DFT results

compound  space group  case  lab value  method  remark  result
Hf$_2$NbS$_3$Te$_3$  P3m1, #156  V$_{\mathrm{Hf}}^{×}$ (next to 6 S), 36-atom cell  -  HSE06+D3(BJ)  -  average DOS within approximately ±0.4 eV of the Fermi level 0.484 states/eV per atom
Ni$_2$Mo$_3$O$_8$  P6$_3$mc, #186  Cr$_{\mathrm{Ni}}$ (4-fold site), 1 in 4  undoped Ni2Mo3O8 (polar hexagonal A2Mo3O8 (kamiokite type), P63mc): band gap 1.7 eV (single crystal, optical transmittance)  HSE06  doubtful  theoretical widest band gap in the vicinity of the Fermi level 1.174 eV; theoretical energy separation between the highest filled and lowest empty states 1.174 eV; maximum atom-resolved spin moment 3.491 Bohr magnetons
CoRu$_3$Ag$_6$Cu$_6$  Pm, #6  -  -  HSE12  -  average DOS within approximately ±0.4 eV of the Fermi level 0.305 states/eV per atom; spin polarization ratio near the Fermi energy -20.89 %; maximum atom-resolved spin moment 2.470 Bohr magnetons
NaSnF$_2$Cl(010) surface  P2$_1$/m, #11  9.9 Å film  -  HSE06  -  ionization potential 6.31 eV
Ga$_5$Al$_3$N$_7$P  P3m1, #156  Ge$_{\mathrm{Ga}}$ (site 3 of 5), 1 in 15  -  r²SCAN  -  substitutional energy 2.82 eV
2H-WS$_2$  P6$_3$/mmc, #194  C$_{\mathrm{S}}$, 1 in 16  -  SevenNet-0+D3(BJ) (machine-learned potential)  -  substitutional energy 3.49 eV
ordered Sn$_{0.25}$Si$_{0.75}$  C2/m, #12  -  -  LDA  -  average DOS within approximately ±0.4 eV of the Fermi level 0.168 states/eV per atom
black ZnP$_2$  -  Be$_{\mathrm{P}}$ (site 1 of 4), 1 in 32  -  HSE06  doubtful  substitutional energy 2.00 eV
InGa$_3$TeSe$_3$  Cm, #8  2D slab, 1 layer  -  r2SCAN+D4  -  effective mass of electrons 0.17 m₀
ordered Ta$_{0.5}$Nb$_{0.5}$Pt$_3$  Pmm2, #25  -  -  r2SCAN+D3(BJ)  -  average DOS within approximately ±0.4 eV of the Fermi level 0.527 states/eV per atom
WCuAl  P3112  (0001) surface, 10.6 Å film  -  r²SCAN  -  surface energy γ 1.78 J m-2
Hf$_3$ZrC$_2$Sn$_2$  P3m1, #156  -  -  r2SCAN+D3(BJ)-ATM  doubtful: it includes the strain energy of another functional's geometry  formation enthalpy -0.90 eV/atom
K$_2$CuCoH$_6$(11-20) surface  P-3m1, #164  8.3 Å film  -  LDA  -  ionization potential 3.53 eV
Zr$_2$PdNiCu$_2$In$_2$  P-4m2, #115  Ag$_{\mathrm{Ni}}$, 1 in 4  -  r²SCAN  -  average DOS within approximately ±0.4 eV of the Fermi level 0.365 states/eV per atom
CuPbF$_6$(11-20) surface  R-3, #148  10.8 Å film  -  GGA-PBEsol  -  magnetic moment 0.12 μB/atom
Zr7Te  Fm-3m  P substituting for Te, 1 in 4  -  HSE06  -  average DOS within approximately ±0.4 eV of the Fermi level 0.939 states/eV per atom